DFT results

* Sc2Te (#129): r2SCAN (remark: doubtful: it relaxed to a cell whose proportions differ from the given one's by over 8%) volume 26.7 Å³/atom
* Ba4Zn (#139): PBEsol density of states within about 0.2 eV of the Fermi level 1.554 states/eV per atom, shear modulus (Hill average) 7.43 GPa, Young's modulus (Hill average) 18.38 GPa, elastic constant C11 29.62 GPa, elastic constant C12 3.19 GPa, elastic constant C13 5.87 GPa
* LaYPt2 (#38): HSE06 theoretical band gap 0.00 eV
* Sr2MnWO6 (#87): PBE0-1/3 (remark: not the ground state) largest spin moment on one atom 4.574 μB [lab value: Sr2MnWO6 (P21/c): ordered moment 4.54 μB (for Mn, 2.4 K, neutron powder diffraction)]
* CsRbMg3SiAs4 (#3), shear strain of +3% between the [010] and [100] directions: r2SCAN energy relative to the unstrained cell 2.153 meV/atom, shear stress 0.822 GPa
* Cs3AgO2 (#72): rev-vdW-DF2 (remark: doubtful: it includes the strain energy of another functional's geometry) formation energy -1.00 eV/atom
* Cd2SPo (#122): vdW-DF2 volume 34.9 Å³/atom
* Ca2Ga3Ge (#8): PET-OMAD-S (machine-learned potential) shear modulus (Hill average) 24.16 GPa, Young's modulus (Hill average) 62.79 GPa, Poisson's ratio (Hill average) 0.300, longitudinal speed of sound in a polycrystal 4.168 km/s, transverse speed of sound in a polycrystal 2.229 km/s, elastic Debye temperature 270.4 K
* CaScCu2Ge2 (#164): r2SCAN volume 18.2 Å³/atom
* TaMoCN (#160): optB88-vdW density of states within about 0.2 eV of the Fermi level 0.361 states/eV per atom, mean Fermi velocity 5.557 10⁵ m/s
* Hf4Ga2CN (P-3m1): LDA (VWN) (remark: doubtful: the average over energy may be far from the value at the Fermi level itself, and can even change the other way) density of states within about 0.2 eV of the Fermi level 0.339 states/eV per atom
* ordered CuIn0.5Ga0.5S2 (#82), shear strain of +3.6% between the [001] and [110] directions: HSE06 theoretical band gap 1.66 eV
* Cd4ZnS4Se (R3m): Stillinger-Weber (force field) (remark: without LO-TO splitting) highest zone-center phonon 423 cm-1
* AgCu4In (#216): SevenNet-0 (machine-learned potential) (remark: without LO-TO splitting) highest zone-center phonon 284 cm-1
* MgCdHgZnTe4 (Pm): PBEsol formation energy -0.43 eV/atom
* ordered Hf0.5Zr0.5O2 (#12), in the HfTiO4 lattice: HISS theoretical smallest direct gap 7.085 eV
* monoclinic Cu2GeS3 (Cc), +0.8% uniaxial strain along [001]: r2SCAN energy relative to the unstrained cell 0.348 meV/atom, uniaxial stress, positive in tension 0.766 GPa
* CsH2P (Cm): PBEsol electron effective mass 0.82 m_e
* CdPbSn2S3Se (#6): MN15 theoretical smallest direct gap 1.547 eV
* SrAl2P2 (#166): PBEsol formation energy -0.72 eV/atom
* LuTi2Al3Ga (#42): LDA theoretical band gap 0.00 eV
* Cs3La3TeS5 (#8): vdW-DF (remark: doubtful: it includes the strain energy of another functional's geometry) formation energy -2.09 eV/atom
* ScSe (P-6m2): MS-B86bl density of states within about 0.2 eV of the Fermi level 1.335 states/eV per atom, mean Fermi velocity 2.415 10⁵ m/s
* nickel monogermanide (NiGe) (#129): r2SCAN+rVV10 density of states within about 0.2 eV of the Fermi level 0.291 states/eV per atom, mean Fermi velocity 6.387 10⁵ m/s
* lanthanum(III) oxide (La2O3) (#167): PET-MAD-S 1.6 (machine-learned potential) mean lattice thermal conductivity at 300 K 6.089 W/(m K), lattice thermal conductivity across the c axis at 300 K 6.607 W/(m K), lattice thermal conductivity along the c axis at 300 K 5.054 W/(m K), mean lattice thermal conductivity at 300 K with a single isotope of each element 6.090 W/(m K)
* Mo6RuCu (#200): PBEsol formation energy 0.09 eV/atom
* ordered In0.75Al0.25Sb0.25As0.75 (#8): PBE0 volume 28.4 Å³/atom
* RbSnAs (P3m1): WC volume 32.9 Å³/atom
* TiCu3S4 (#121): PET-MAD-S 1.6 (machine-learned potential) formation energy -0.78 eV/atom
* KIn3As2Te2 (P-4m2): PBEsol lowest optical phonon at the zone centre (negative if imaginary) 11.99 cm⁻¹
* C15 NdPt2: HSE06 magnetic moment 1.24 μB/atom [lab value: saturation moment per atom 0.703 μB]
* IrCd2 (#225): r2SCAN+rVV10 density of states within about 0.2 eV of the Fermi level 0.395 states/eV per atom, mean Fermi velocity 6.535 10⁵ m/s, Drude plasma energy (mean over directions) 5.171 eV, resistivity times mean free path, ρλ (mean over directions) 14.68 10⁻¹⁶ Ω m²